First-principles data

WTaSe2Te2 in P3m1, Bi dopant on a Se site (next to 3 W), sublattice concentration 1/8 by rev-vdW-DF2 => unit-cell parameter a 3.523 Å, unit cell dimension c 13.47 Å, average distance from the impurity site to the 3 nearest atoms 2.848 Å, per-atom volume change ΔV/V0 1.311 %
TiSiO4 in P2, Ga dopant on a Si site (site 2 of 2), sublattice concentration 1/6 by DFT (PBEsol) => unit-cell parameter a 5.837 Å, b lattice parameter 5.354 Å, unit cell dimension c 9.327 Å, average distance from the impurity site to the 4 nearest atoms 1.823 Å, per-atom volume change ΔV/V0 1.626 %
GaSb by DFT (PBEsol) => unit-cell parameter a 6.110 Å, ρ_calc 5.575 g/cc, average distance from each atom to its closest neighbor 2.646 Å, average nearest-neighbor distance around Ga (CN = 4) 2.646 Å; vs experiment: a = 6.095 Å (zincblende, 77 K), density 5.62 g/cm³ (298 K)
rock-salt VO in Fm-3m by DFT (PBEsol) => unit-cell parameter a 4.130 Å; vs experiment: a = 4.09 Å (NaCl type, at 1:1 composition, vacancies on both sublattices)
ordered Ga0.6Al0.4As0.2Sb0.8 in Imm2, Se dopant on a Sb site (site 2 of 4), with 25% selenium by DFT (PBEsol) => unit-cell parameter a 4.369 Å, b lattice parameter 4.283 Å, unit cell dimension c 28.60 Å, average distance from the impurity site to the 4 nearest atoms 2.527 Å, per-atom volume change ΔV/V0 -3.263 %
GaBNP in P-6m2 by PBE+D3(BJ) => unit-cell parameter a 3.199 Å, ρ_calc 3.499 g/cc, average distance from each atom to its closest neighbor 1.847 Å, average nearest-neighbor distance around Ga (CN = 3) 1.847 Å
Hf2TiC3 in P2/m by DFT (PBEsol) => unit-cell parameter a 4.521 Å, b lattice parameter 4.518 Å, unit cell dimension c 7.135 Å
NiAl3 in R-3m, Cd substituting for Al (3-fold site), 3.7% Cd by DFT (PBE) => unit-cell parameter a 2.869 Å, unit cell dimension c 24.86 Å, average distance from the impurity site to the 3 nearest atoms 2.656 Å, per-atom volume change ΔV/V0 1.308 %
TiSiC2 in R3m by DFT (PBEsol) => unit-cell parameter a 3.173 Å, unit cell dimension c 16.00 Å
AuCu3-type LaPb3 by DFT (PBE) => unit-cell parameter a 4.976 Å, ρ_calc 10.25 g/cc, average distance from each atom to its closest neighbor 3.519 Å, average nearest-neighbor distance around Pb (CN = 12) 3.519 Å; vs experiment: a = 4.893 Å (cubic)
Ta6NbRu5Cu2 in Pm, Mn dopant on a Ru site (site 3 of 5), sublattice concentration 1/10 by DFT (PBEsol) => unit-cell parameter a 6.774 Å, b lattice parameter 3.040 Å, unit cell dimension c 10.62 Å, average distance from the impurity site to the 13 nearest atoms 2.801 Å, per-atom volume change ΔV/V0 -0.637 %
Sn5Si in P-3m1, P dopant on a Sn site (site 4 of 5), sublattice concentration 1/30 by DFT (PBEsol) => unit-cell parameter a 4.481 Å, unit cell dimension c 21.94 Å, average distance from the impurity site to the 4 nearest atoms 2.519 Å, per-atom volume change ΔV/V0 -1.176 %
ordered Si1.5Ge0.5C in P21 by DFT (PBEsol) => unit-cell parameter a 3.269 Å, b lattice parameter 10.86 Å, unit cell dimension c 5.089 Å, ρ_calc 3.511 g/cc, average distance from each atom to its closest neighbor 1.922 Å, average nearest-neighbor distance around Ge (CN = 4) 2.126 Å
ordered BiSbSe1.5Te1.5 in Cm by PBE+D3(BJ) => unit-cell parameter a 19.59 Å, b lattice parameter 4.207 Å, unit cell dimension c 7.282 Å, ρ_calc 7.146 g/cc, average distance from each atom to its closest neighbor 2.938 Å, angle β between the conventional lattice vectors a and c 97.15 °
ordered Sc0.75In0.25N in I4/mmm by DFT (PBEsol) => unit-cell parameter a 4.517 Å, unit cell dimension c 9.065 Å
In3As2Sb in Imm2 by DFT (PBE) => unit-cell parameter a 4.485 Å, b lattice parameter 13.45 Å, unit cell dimension c 6.329 Å, ρ_calc 5.359 g/cc, average distance from each atom to its closest neighbor 2.709 Å, shortest interatomic distance d_min 2.684 Å
ordered Sn0.5Ge0.3Si0.2 in R3m by r2SCAN meta-GGA => unit-cell parameter a 4.292 Å, unit cell dimension c 53.00 Å
Sc6CdIn in P-6m2, Al dopant on an In site, sublattice concentration 1/6 by DFT (PBEsol) => unit-cell parameter a 6.321 Å, unit cell dimension c 5.109 Å, average distance from the impurity site to the 12 nearest atoms 3.101 Å, per-atom volume change ΔV/V0 -0.497 %
GaAs in P3m1 by r2SCAN meta-GGA => unit-cell parameter a 3.995 Å, unit cell dimension c 6.590 Å
KAlMo2O8 in P-3m1 by DFT (PBE) => unit-cell parameter a 5.609 Å, unit cell dimension c 7.330 Å; vs experiment: a = 5.545, c = 7.07 Å (X-ray diffraction)
Ni2Cu5 in C2/m by r2SCAN meta-GGA => unit-cell parameter a 8.307 Å, b lattice parameter 2.504 Å, unit cell dimension c 7.523 Å, ρ_calc 9.280 g/cc, average distance from each atom to its closest neighbor 2.487 Å, angle β between the conventional lattice vectors a and c 95.72 °
MgSnN2 in R3m by r2SCAN meta-GGA => unit-cell parameter a 3.406 Å, unit cell dimension c 16.78 Å
GeSe2 in Fdd2, Sb substituting for Ge (site 1 of 2), 8.33% Sb by DFT (PBE) => unit-cell parameter a 11.80 Å, b lattice parameter 24.54 Å, unit cell dimension c 8.511 Å, average distance from the impurity site to the 4 nearest atoms 2.702 Å, per-atom volume change ΔV/V0 0.467 %
Ti2NbAl3 in P-3m1, Sn substituting for Al (11-fold site), 1 in 18 by DFT (PBEsol) => unit-cell parameter a 4.525 Å, unit cell dimension c 5.500 Å, average distance from the impurity site to the 11 nearest atoms 2.894 Å, per-atom volume change ΔV/V0 0.984 %
Al5GaN6 in P31m by DFT (PBEsol) => unit-cell parameter a 5.409 Å, unit cell dimension c 5.025 Å, ρ_calc 3.764 g/cc, average distance from each atom to its closest neighbor 1.895 Å, average nearest-neighbor distance around Al (CN = 4) 1.895 Å
Ta2NbC3 in I4/mmm by DFT (PBEsol) => unit-cell parameter a 3.139 Å, unit cell dimension c 13.35 Å
YSn3 in Pm-3m by DFT-LDA => unit-cell parameter a 4.600 Å, ρ_calc 7.594 g/cc, average distance from each atom to its closest neighbor 3.252 Å, shortest interatomic distance d_min 3.252 Å; vs experiment: a = 4.667 Å (experimental value quoted from Kawashima et al.)
ordered Zr0.5Ti0.5Si2 in Amm2 by DFT (PBE) => unit-cell parameter a 3.626 Å, b lattice parameter 3.623 Å, unit cell dimension c 14.24 Å
GaAl5Sb6 in Pm by DFT (PBEsol) => unit-cell parameter a 7.540 Å, b lattice parameter 4.362 Å, unit cell dimension c 10.66 Å
Mg3La in Fm-3m, Nd dopant on a La site, sublattice concentration 1/8 by DFT (PBEsol) => unit-cell parameter a 7.420 Å, average distance from the impurity site to the 8 nearest atoms 3.185 Å, per-atom volume change ΔV/V0 -0.280 %
baddeleyite-type TaNO, Se dopant on a N site, sublattice concentration 1/8 by DFT (PBEsol) => unit-cell parameter a 5.072 Å, b lattice parameter 5.124 Å, unit cell dimension c 5.338 Å, average distance from the impurity site to the 4 nearest atoms 2.424 Å, per-atom volume change ΔV/V0 6.616 %
Sn3STe2 in P-3m1 by DFT (PBEsol) => unit-cell parameter a 4.327 Å, unit cell dimension c 10.49 Å, ρ_calc 6.277 g/cc, average distance from each atom to its closest neighbor 3.017 Å, shortest interatomic distance d_min 2.908 Å